HgCdAsI (R3m) was studied in PBE, where its lattice constant a equals 4.593 angstrom, its cell parameter along the c axis equals 23.24 angstrom, its mass per unit volume equals 6.041 g/cm³, its avg. NN distance r_NN equals 2.724 angstrom, its minimum first-shell distance around I equals 3.137 angstrom and its longest I bond length in the first coordination shell equals 3.285 angstrom.

Zn6S5Se (P3m1) (-3% biaxial strain in the (0001) plane) was studied in Stillinger-Weber (force field), where its total energy per atom referenced to zero strain equals 16.26 meV/atom and its avg. in-plane stress (+ = tension) equals -5.025 GPa.

Within optB88-vdW, PtZrS4 (C2/m) (+1.6% strain along the [001] axis, no transverse cell relaxation) is found to have a directionally averaged hole effective mass (harmonic mean) of 0.816 m_e.

Within PBEsol, V3Ga3N8 (Pm) (under uniaxial strain of +1.5% in the [001] direction) is found to have a total energy per atom referenced to zero strain of 0.762 meV/atom and a stress along the uniaxial loading direction (positive for tension) of 1.482 GPa.

Within PBE+U, EuY2Ni9Ga6 (P6/mmm) is found to have a total magnetic moment per atom of 0.39 μB/atom.

face-centered cubic cobalt metal (under biaxial strain of -0.5% in the (110) plane) was studied in MACE-MPA-0 (machine-learned potential), where its volume per atom equals 10.8 Å3/atom. As measured, unstrained Co (Fm-3m) has a volume of 11.13 Å³/atom (291 K, diffraction).

SnCs2GeI6 (P4/mmm) was studied in PBEsol0, where its calculated band-gap energy equals 1.02 eV. Measurements on SnCs2GeI6 (alloy, R3m) find a band gap of 1.5 eV (film, optical absorption).

Within LDA, ZnGeSi2N4 (I-4) is found to have an average DOS within approximately ±0.2 eV of the Fermi level of 0.087 states/eV per atom.

Within MACE-MPA-0 (machine-learned potential), Ge3Si5 (Cmm2) (+0.8% uniaxial strain along [010]) (remark: without LO-TO splitting) is found to have a highest-frequency Γ mode without LO–TO splitting of 406 cm-1.

A two-dimensional crystal of Sn2CO2 (isotropic in-plane strain of +6%) was studied in r2SCAN, where its ionization potential (IP) equals 7.01 eV.

Within PBEsol, Co3Pt2Fe3 (P-4m2) (under biaxial strain of -0.5% in the (001) plane) is found to have a total magnetic moment per atom of 1.74 μB/atom.

Ca2Fe7AsP3 (Pmn21) was studied in PBE, where its largest local magnetic moment (spin contribution) equals 2.290 Bohr magnetons.

SiO2 (silicon(IV) oxide) (Fddd) was studied in r2SCAN, where its directionally averaged hole effective mass (harmonic mean) equals 2.416 m_e.

Within r2SCAN, AlLaSi (I41md) (under biaxial strain of -1% in the (001) plane) is found to have a volume per atom of 22.6 Å3/atom.

KNaSbNbO6 (Pmmm) was studied in PBE, where its mass per unit volume equals 4.868 g/cm³, its avg. NN distance r_NN equals 2.157 angstrom, its lattice constant a equals 4.000 angstrom, its b equals 5.631 angstrom, its cell parameter along the c axis equals 5.645 angstrom and its average nearest-neighbor distance at the 6-coordinate Sb site equals 1.999 angstrom.

Within EAM (force field), Co3Cu (P4/mmm) is found to have a G_H of 61.18 GPa, a Hill-averaged Young's modulus of 162.6 GPa, an elastic stiffness constant C11 of 270.2 GPa, an elastic stiffness constant C12 of 70.72 GPa, an elastic stiffness constant C13 of 136.4 GPa and an elastic stiffness constant C33 of 198.2 GPa.